{"compound": "trigonal LiNiSSe", "space_group": "P3m1, No. 156", "method": "PET-OMat-S (machine-learned potential)", "volume [Å³/atom]": 15.6}
{"compound": "Ta2Ti2Si3Ge", "space_group": "Pm", "method": "DFT (PBE)", "volume [Å³/atom]": 15.8}
{"compound": "rhombohedral Al4C2Sn", "space_group": "R3m, No. 160", "method": "PBE+D3(BJ)", "volume [Å³/atom]": 15.2}
{"compound": "tetragonal ordered Zr0.25Ti0.75O2", "space_group": "P-4m2, No. 115", "system": "+1.5% uniaxial strain along [001]", "method": "GFN1-xTB (tight binding)", "volume [Å³/atom]": 11.0}
{"compound": "trigonal Tl2MnCoBr6", "space_group": "P-3m1, No. 164", "method": "PET-OMat-S (machine-learned potential)", "volume [Å³/atom]": 30.7}
{"compound": "hexagonal Li3Bi", "space_group": "P63/mmc, No. 194", "method": "DFT (PBEsol)", "volume [Å³/atom]": 20.5}
{"compound": "monoclinic SnSi2O6", "space_group": "C2, No. 5", "system": "-2% uniaxial strain along [001]", "method": "rev-vdW-DF2", "volume [Å³/atom]": 13.7}
{"compound": "hexagonal close-packed Lu", "system": "+1% biaxial strain in the (0001) plane", "method": "DFT (PBEsol)", "volume [Å³/atom]": 28.0, "observed": "unstrained Lu (P63/mmc): volume 29.69 Å³/atom (diffraction)"}
{"compound": "tetragonal ordered Sc0.25Ga0.25Al0.5N", "space_group": "P-42m, No. 111", "method": "PET-OMAD-S+D3(BJ) (machine-learned potential)", "volume [Å³/atom]": 11.4}
{"compound": "rhombohedral Zn3InAlO6", "space_group": "R3m, No. 160", "method": "DFT (PBEsol)", "volume [Å³/atom]": 11.5}
{"compound": "Sr2ZrSnO6", "space_group": "P4/mmm", "system": "at 4 GPa", "method": "DFT (LDA)", "volume [Å³/atom]": 13.1}
{"compound": "β-In2Se3", "space_group": "R-3m, No. 166", "method": "r2SCAN+D3(BJ)", "volume [Å³/atom]": 25.5, "observed": "volume 27.85 Å³/atom (diffraction)"}
{"compound": "rhombohedral ordered Sn0.25Si0.25Ge0.5", "space_group": "R3m, No. 160", "system": "+2% biaxial strain in the (0001) plane", "method": "GFN1-xTB (tight binding)", "volume [Å³/atom]": 26.0}
{"compound": "orthorhombic IrMoO5", "space_group": "Amm2, No. 38", "system": "+2.4% biaxial strain in the (001) plane", "method": "DFT (LDA)", "volume [Å³/atom]": 13.1}
{"compound": "Y3GaP4", "space_group": "Pm-3m", "method": "DFT (r2SCAN)", "volume [Å³/atom]": 22.1}
{"compound": "tetragonal LaYAl2O6", "space_group": "I-42m, No. 121", "system": "-3% uniaxial strain along [001]", "method": "MACE-MPA-0 (machine-learned potential)", "volume [Å³/atom]": 10.7}
{"compound": "SnGe2O3", "space_group": "P4/mmm", "method": "DFT (r2SCAN)", "volume [Å³/atom]": 13.6}
{"compound": "trigonal ordered Sn0.25Si0.75C", "space_group": "P3m1, No. 156", "system": "+1.5% biaxial strain in the (0001) plane", "method": "LAK", "volume [Å³/atom]": 12.2}
{"compound": "tetragonal ordered Zr0.5Ti0.5SnO4", "space_group": "I-4, No. 82", "method": "DFT (PBE)", "volume [Å³/atom]": 11.4}
{"compound": "hexagonal PbCdSSe", "space_group": "P-6m2, No. 187", "system": "at 6 GPa", "method": "PET-OMAD-S+D3(BJ) (machine-learned potential)", "volume [Å³/atom]": 25.8}
{"compound": "rock-salt CsCl", "space_group": "Fm-3m", "method": "DFT (PBE)", "volume [Å³/atom]": 44.3, "observed": "volume 43.24 Å³/atom (diffraction)"}
{"compound": "tetragonal ordered Sr0.5Ba0.5Hf0.5Ti0.5O3", "space_group": "P4/mmm, No. 123", "method": "DFT (r2SCAN)", "volume [Å³/atom]": 13.3}
{"compound": "hexagonal LaHg2", "space_group": "P6/mmm, No. 191", "method": "DFT (PBEsol)", "volume [Å³/atom]": 25.2, "observed": "volume 25.83 Å³/atom (diffraction)"}
{"compound": "Si2CGe", "space_group": "P-4m2", "system": "+1% biaxial strain in the (001) plane", "method": "DFT (PBE)", "volume [Å³/atom]": 15.5}
{"compound": "α-PbF2", "space_group": "Pnma", "method": "DFT (r2SCAN)", "volume [Å³/atom]": 16.0, "observed": "volume 15.91 Å³/atom (diffraction)"}
{"compound": "tetragonal ordered Ba0.5Ca0.5HfO3", "space_group": "P4/mmm, No. 123", "method": "DFT (PBEsol)", "volume [Å³/atom]": 13.9}
{"compound": "BaMgMoWO8", "space_group": "I-4", "method": "PET-OMAD-S (machine-learned potential)", "volume [Å³/atom]": 13.7}
{"compound": "trigonal ordered In0.5Ga0.5Sb", "space_group": "P3m1, No. 156", "system": "-1% biaxial strain in the (0001) plane", "method": "DFT (PBEsol)", "volume [Å³/atom]": 31.1}
{"compound": "orthorhombic ordered GaP0.4As0.4Sb0.2", "space_group": "Imm2, No. 44", "method": "DFT (PBEsol)", "volume [Å³/atom]": 22.7}
{"compound": "Ga2AlP2As", "space_group": "P3m1", "method": "AM05", "volume [Å³/atom]": 21.4}
{"compound": "rhombohedral HgPbO3", "space_group": "R32, No. 155", "system": "+2% biaxial strain in the (0001) plane", "method": "DFT (PBEsol)", "volume [Å³/atom]": 15.1}
{"compound": "rhombohedral MnPbSTe", "space_group": "R3m, No. 160", "method": "DFT (r2SCAN)", "remark": "not the ground state", "volume [Å³/atom]": 25.5}